DFT results

| Compound | Space group | Case | Functional | Remark | Result | experiment |
|---|---|---|---|---|---|---|
| Zr2WMoS8 | P3m1 | at 3 GPa | PBE+D3(BJ) | - | calculated band gap 0.00 eV | - |
| BaZrGe2O7 | Imma | - | SevenNet-l3i5+D3(BJ) (machine-learned potential) | without LO-TO splitting | top optical phonon 791 cm-1 | - |
| InAl2N3 | Cm | +1.2% biaxial strain in the (010) plane | DFT-PBE | - | volume 12.5 Å³/atom | - |
| InGaP2 | P3m1 | -1.5% biaxial strain in the (0001) plane | GFN1-xTB (tight binding) | - | energy relative to the unstrained cell 4.819 meV/atom; mean in-plane stress, positive in tension -2.173 GPa | - |
| Ga3AlO6 | Cm | +2% uniaxial strain along [010], other dimensions held | DFT-PBEsol | doubtful | hole mass (harmonic mean over directions) 3.711 m_e | - |
| ZrSn2S6 | C2/m | -2.25% biaxial strain in the (001) plane | HSE06@PBE | - | calculated smallest direct gap 2.290 eV | - |
| hexagonal diamond Si | P63/mmc | - | rSCAN | without LO-TO splitting | top optical phonon 514 cm-1 | highest zone-centre phonon 516 cm⁻¹ (4-layer polytype, powder, Raman at room temperature) |
| GaAsP2 | - | 2D slab, -0.75% uniaxial strain along a shortest lattice vector | DFT-PBEsol | - | calculated band gap 0.26 eV | - |
| CaGaGeH | P3m1 | - | DFT-PBEsol | - | calculated smallest direct gap 0.827 eV | - |
| Ba4Hf3ZrS12 | P-1 | - | DFT-r2SCAN | - | volume 24.7 Å³/atom | - |
| NbWGe2Si2 | Amm2 | on the lattice of VWGe2Si2 | DFT-PBEsol | - | density of states within about 0.2 eV of the Fermi level 0.252 states/eV per atom | - |
| Zn4S3Te | Cm | at 6 GPa | MACE-MPA-0 (machine-learned potential) | - | volume 20.7 Å³/atom | - |